DFT results

Within HSE06, a sheet of CoO₂ (uniaxial strain of +3.2% in the sheet plane, transverse to the shortest primitive vector) is found to have a net magnetization of 0.33 μ_B/atom.
Within Tersoff (force field), SiGe (Imm2) (-2.25% biaxial strain in the (100) plane) is found to have a lowest optical-branch frequency at the BZ center (negative for an imaginary mode) of 151.4 cm⁻¹.
Within CHGNet 0.3.0 (machine-learned potential), BiAu₂AsO₈ (C2, no. 5) (uniaxial strain ∥ [100]: +3%) is found to have a V/N of 17.0 A^3/atom.
Within PBE, CoCs₃Br₅ (I4/mcm, no. 140) (AFM, alternating (101) planes) is found to have a calculated Eg^dir of 1.047 eV.
Within PBEsol, galena (PbS) (Fm-3m) (remark: doubtful: it includes the strain energy of another functional's geometry) is found to have a relative energy vs. the Cmcm polymorph of -33.61 meV/atom.
Within SevenNet-l3i5 (machine-learned potential), HfGeO4 (Cmmm) (+1.5% biaxial strain in the (001) plane) is found to have a V/N of 11.5 A^3/atom. Experiment gives unstrained HfGeO4 (I41/a) a volume of 10.34 Å³/atom (diffraction).
Within r2SCAN0, cubic perovskite SnPbO₃ is found to have a calculated Eg^dir of 4.943 eV. Measurements on SnPbO3 (Fd-3m) find a band gap of 2.8 eV (powder, UV-vis diffuse reflectance).
Within HSE06@PBE, CSiO₄ (P6₃, no. 173) is found to have a calculated Eg^dir of 8.176 eV.